With DFT-r2SCAN, we obtain for Cr substituting for Pd in PdPbF6 (space group R-3m) (1 in 4) a lattice constant a of 7.258 Å, a lattice constant c of 6.963 Å, a mean distance from the doped site to its 6 nearest neighbours of 1.827 Å and a change in volume per atom of -1.080 %. With DFT-r2SCAN, we obtain for Se_S (site 5 of 6) in Na1 P2 S6 Sb1 (space group P2_1) (1/24 substitution) a lattice constant a of 6.587 Å, a lattice constant b of 7.700 Å, a lattice constant c of 9.447 Å, a mean distance from the doped site to its nearest neighbour of 2.220 Å and a change in volume per atom of 0.837 %. With DFT-r2SCAN, we obtain for La substituting for Y in Mg3Y3Ir2Zn (space group P31m) (1 in 9) a lattice constant a of 7.369 Å, a lattice constant c of 4.057 Å, a mean distance from the doped site to its 11 nearest neighbours of 3.213 Å and a change in volume per atom of 1.116 %. Calculations on K substituting for Ca in CaAl2O4 (space group P21/m) (1 in 4) with DFT-r2SCAN yield a lattice constant a of 5.587 Å, a lattice constant b of 3.753 Å, a lattice constant c of 7.218 Å, a mean distance from the doped site to its 7 nearest neighbours of 2.567 Å and a change in volume per atom of 2.535 %. Calculations on NbPt3 (space group Pmmn) with DFT-r2SCAN yield a lattice constant a of 4.590 Å, a lattice constant b of 5.571 Å, a lattice constant c of 4.894 Å, a density of 18.00 g/cm³, a mean distance to the nearest neighbour of 2.779 Å and a mean distance from Nb to its 12 nearest neighbours of 2.805 Å. As measured, NbPt3 (Pmmn) has a = 4.564, b = 5.534 Å (cell quoted from ICSD 645212, on the paper's own axes). Calculations on Ti_W in Co8 Mo1 Nb1 W2 (space group P-4m2) (1/4 substitution) with DFT-r2SCAN yield a lattice constant a of 4.731 Å, a lattice constant c of 6.709 Å, a mean distance from the doped site to its 16 nearest neighbours of 2.818 Å and a change in volume per atom of 0.090 %. Calculations on P_N in N4 Ta2 Zn1 (space group Fd-3m) (1/32 substitution) with DFT-r2SCAN yield a lattice constant a of 8.789 Å, a mean distance from the doped site to its 4 nearest neighbours of 2.406 Å and a change in volume per atom of 2.095 %. With DFT-PBEsol, we obtain for Cl_Se (site 4 of 5) in Ge7 S1 Se5 Te1 (space group Cm) (1/15 substitution) a lattice constant a of 6.760 Å, a lattice constant b of 3.969 Å, a lattice constant c of 23.09 Å, a mean distance from the doped site to its 6 nearest neighbours of 2.917 Å and a change in volume per atom of 0.035 %. Calculations on Si substituting for As in Ga4P3As (space group Cmc21) (1 in 4) with DFT-r2SCAN yield a lattice constant a of 7.710 Å, a lattice constant b of 13.46 Å, a lattice constant c of 6.411 Å, a mean distance from the doped site to its 4 nearest neighbours of 2.382 Å and a change in volume per atom of -0.232 %. With DFT-r2SCAN, we obtain for C_N (next to 4 Cr, 1 Mo and 1 Ta) in Cr1 Mo2 N2 Ta1 (space group P4mm) (1/8 substitution) a lattice constant a of 3.066 Å, a lattice constant c of 7.605 Å, a mean distance from the doped site to its 6 nearest neighbours of 2.139 Å and a change in volume per atom of 0.310 %. With DFT-r2SCAN, we obtain for a 2D form of Ga1 In3 Se4 a lattice constant a of 3.963 Å, a lattice constant b of 6.879 Å, a mean distance to the nearest neighbour of 2.578 Å, a height between the outermost atoms of 5.315 Å and a mean distance from Se to its 3 nearest neighbours of 2.607 Å. With DFT-r2SCAN, we obtain for As2 Ga3 In3 N4 (space group Cm) a lattice constant a of 13.49 Å, a lattice constant b of 3.561 Å and a lattice constant c of 8.742 Å. Calculations on Co_Ni in Al3 Cu2 Ir2 Ni1 (space group Cmm2) (1/4 substitution) with DFT-r2SCAN yield a lattice constant a of 5.180 Å, a lattice constant b of 7.686 Å, a lattice constant c of 5.217 Å, a mean distance from the doped site to its 12 nearest neighbours of 2.657 Å and a change in volume per atom of 0.326 %. Calculations on Cu2 Ge1 Hg1 S2 Te2 (space group Fmm2) with DFT-PBEsol yield a lattice constant a of 8.190 Å, a lattice constant b of 8.220 Å, a lattice constant c of 11.19 Å, a density of 6.347 g/cm³, a mean distance to the nearest neighbour of 2.401 Å and a shortest distance between two atoms of 2.289 Å. With DFT-r2SCAN, we obtain for As3 Ga6 P1 Sb2 (space group C222) a lattice constant a of 5.792 Å, a lattice constant b of 17.33 Å and a lattice constant c of 5.787 Å. With DFT-r2SCAN, we obtain for Br_O in magnetite (ferroferric oxide) (space group Fd-3m) (1/16 substitution) a lattice constant a of 8.574 Å, a mean distance from the doped site to its 4 nearest neighbours of 2.538 Å and a change in volume per atom of 4.452 %. With DFT-r2SCAN, we obtain for F_S (next to 4 Zn) in Cd1 S2 Se3 Zn4 (space group Imm2) (1/6 substitution) a lattice constant a of 3.987 Å, a lattice constant b of 4.011 Å, a lattice constant c of 27.94 Å, a mean distance from the doped site to its 4 nearest neighbours of 2.425 Å and a change in volume per atom of -0.928 %. With DFT-HSE06, we obtain for Co_Al (site 3 of 3) in Al4CO4 (aluminum tetraoxycarbide) (space group Cmc2_1) (1/16 substitution) a lattice constant a of 5.735 Å, a lattice constant b of 8.571 Å, a lattice constant c of 9.131 Å, a mean distance from the doped site to its 4 nearest neighbours of 1.928 Å and a change in volume per atom of 0.612 %. With DFT-PBEsol, we obtain for Mn2FePtNi4 (space group P-1) a lattice constant a of 3.558 Å, a lattice constant b of 4.393 Å, a lattice constant c of 6.712 Å, a density of 10.78 g/cm³, a mean distance to the nearest neighbour of 2.478 Å and a mean distance from Fe to its 12 nearest neighbours of 2.504 Å. With r2SCAN+rVV10, we obtain for Ge1 In2 Te4 (space group C2/m) a lattice constant a of 7.352 Å, a lattice constant b of 4.251 Å, a lattice constant c of 13.73 Å, a density of 6.395 g/cm³, a mean distance to the nearest neighbour of 2.906 Å and a mean distance from Ge to its 6 nearest neighbours of 2.959 Å. Calculations on Ag_Cd in Ba1 Ca1 Cd1 Sb2 (space group Cmc2_1) (1/6 substitution) with DFT-r2SCAN yield a lattice constant a of 4.744 Å, a lattice constant b of 18.75 Å, a lattice constant c of 7.475 Å, a mean distance from the doped site to its 4 nearest neighbours of 2.889 Å and a change in volume per atom of -0.700 %. Calculations on Sb1 Te5 (space group P2/m) with DFT-r2SCAN yield a lattice constant a of 5.865 Å, a lattice constant b of 4.269 Å and a lattice constant c of 8.035 Å. With DFT-HSE06, we obtain for Bi substituting for Hf in HfO2 (space group P42/nmc) (1 in 16) a lattice constant a of 3.591 Å, a lattice constant c of 5.219 Å, a mean distance from the doped site to its 4 nearest neighbours of 2.157 Å and a change in volume per atom of 1.488 %. With DFT-r2SCAN, we obtain for Hg_Li in Cr1 Li1 O4 Rb1 (space group P6_3) (1/6 substitution) a lattice constant a of 5.476 Å, a lattice constant c of 9.092 Å, a mean distance from the doped site to its 4 nearest neighbours of 2.377 Å and a change in volume per atom of 3.077 %.